Calculated properties

[vdW-DF-cx] K2O4S (space group Pnma, #62): volume = 15.5 Å³/atom; vs experiment: volume 15.17 Å³/atom (15 K, diffraction)
[optB86b-vdW] HI3O9Sr (space group P21/c, #14): lattice constant a = 7.041 Å, lattice constant b = 15.920 Å, lattice constant c = 7.312 Å, cell angle β = 93.48 degrees